First-principles data

polar orthorhombic hafnia (#29), ε_[100] = +1%, uniaxial; GGA-PBEsol; volume: 10.9 Å^3/atom [expt.: unstrained HfO2 (P21/c): volume 11.53 Å³/atom (diffraction)]
bismuth dioxide (BiO₂) (#136); MACE-MPA-0 (machine-learned potential); volume: 15.9 Å^3/atom [expt.: BiO2 (P21/m): volume 23.80 Å³/atom (298 K, diffraction)]
Al10 Ta1 W1 (#149), ε_[112̄0] = +2.4%, uniaxial; GGA-PBE; volume: 16.1 Å^3/atom
Mo1 N2 Zr1 (#187); SCAN; volume: 11.0 Å^3/atom
Ag1 Bi2 In1 (#187); LDA; volume: 27.2 Å^3/atom
Co1 Ni1 Ru1 (#156); GGA-PBEsol; volume: 11.5 Å^3/atom
ordered Cd₀.₆₂₅Hg₀.₃₇₅Te (#6), Pm-type order, 50% pairs of dissimilar atoms; Stillinger-Weber (force field); volume: 33.9 Å^3/atom
CdI2-type magnesium iodide (#164); PET-OMat-S+D3(BJ) (machine-learned potential); volume: 33.5 Å^3/atom [expt.: volume 34.18 Å³/atom (150 K, diffraction)]
ordered Ge₀.₈₇₅Si₀.₁₂₅ (#146); GFN1-xTB (tight binding); volume: 22.2 Å^3/atom
Nb1 S4 Ti1 (#166); PET-OMat-S (machine-learned potential); volume: 17.0 Å^3/atom
InGaNAs (R3m), +1.2% biaxial strain in the (0001) plane; GGA-PBE; volume: 20.0 Å^3/atom
La2PtO4 (I4/mmm); MACE-MPA-0 (machine-learned potential); volume: 15.3 Å^3/atom
B7 N8 Sb1 (#38); GFN1-xTB (tight binding); volume: 10.5 Å^3/atom
ordered AlP₀.₅As₀.₅ (#31); GGA-PBE; volume: 22.2 Å^3/atom
Co1 Ni1 Pt2 Si4 (#6); GGA-PBE; volume: 13.6 Å^3/atom
Hf1 O8 Sn3 (#115); GGA-PBE; volume: 11.8 Å^3/atom
Hg1 Mg2 Se1 Te2 (#119); MACE-MPA-0 (machine-learned potential); volume: 32.9 Å^3/atom
In4PO4I (C2/m), +3% uniaxial strain along [100]; r²SCAN; volume: 19.1 Å^3/atom
ordered W₀.₆Mo₀.₄ (#69); PET-OMAD-S (machine-learned potential); volume: 15.6 Å^3/atom
Cu1 Fe1 Mn2 O6 (#146); SevenNet-l3i5 (machine-learned potential); volume: 10.2 Å^3/atom
Co1 Mo1 Ru1 Ta1 (#47); GGA-PBE; volume: 14.4 Å^3/atom
Cu6 Ir1 Rh1 (#187), P = 4 GPa; MACE-MPA-0 (machine-learned potential); volume: 12.4 Å^3/atom
CdSiCO (P3m1); MACE-MPA-0 (machine-learned potential); volume: 14.0 Å^3/atom
Ga6P5As (P3m1), +1% biaxial strain in the (0001) plane; GGA-PBE; volume: 21.7 Å^3/atom
O3 Pb1 Sn2 (#129); LDA; volume: 17.5 Å^3/atom
YAgSTe (Pmm2), -2% biaxial strain in the (001) plane; GGA-PBEsol; volume: 24.0 Å^3/atom
shandite Ni₃Sn₂S₂; GGA-PBEsol; volume: 15.8 Å^3/atom [expt.: volume 16.25 Å³/atom (diffraction)]
MgS2 (P63/mmc); LDA; volume: 20.1 Å^3/atom
SnGe (Pmma), at 6 GPa; GGA-PBEsol; volume: 26.1 Å^3/atom
Cd4 Mg2 S3 Se3 (#156); r²SCAN; volume: 26.3 Å^3/atom
O6 Sr2 Ti1 Zr1 (#87), P = 6 GPa; GGA-PBEsol; volume: 12.3 Å^3/atom
Fe1 Ni4 Ru3 (#166), P = 5 GPa; CHGNet 0.3.0 (machine-learned potential); volume: 11.9 Å^3/atom